First-principles data

crystal, space group, case, theory, remark, energy of formation [eV/atom], measured
IrRu₃Ge₄, No. 146, -, PET-OMat-S (machine-learned potential), -, -0.24, -
Mo2Co5Ir, Amm2, -, DFT (PBEsol), -, -0.14, -
V₃AlN₂, No. 194, -, hybrid DFT (HSE06), -, -0.89, -
Ga₂SnGeSb₂Te₈, No. 6, -, rev-vdW-DF2, -, -0.16, -
Ge2MgSSe2, P-3m1, -, DFT (PBEsol), -, -0.56, -
Sc₃P₂Bi, No. 194, -, hybrid DFT (HSE06), doubtful: it includes the strain energy of another functional's geometry, -1.41, -
iron platinum, No. 221, -, PET-OMat-S (machine-learned potential), not the ground state, -0.06, FePt (P4/mmm): formation enthalpy = -45.9 kJ/mol (give or take 0.02)
V₃W₂C₂N₃, No. 160, -, SevenNet-l3i5 (machine-learned potential), -, -0.40, -
W2MoSiC4, P3m1, P3m1 order with 10% unlike pairs, LAK, doubtful: it includes the strain energy of another functional's geometry, 0.36, -
CaAgAuSiTe₃Se, No. 1, -, DFT (LDA), doubtful: it includes the strain energy of another functional's geometry, -0.39, -
TiTa₂W₈, No. 12, -, DFT (r2SCAN), -, -0.07, -
Al₅PtNi₂, No. 139, -, hybrid DFT (HSE06), -, -0.65, -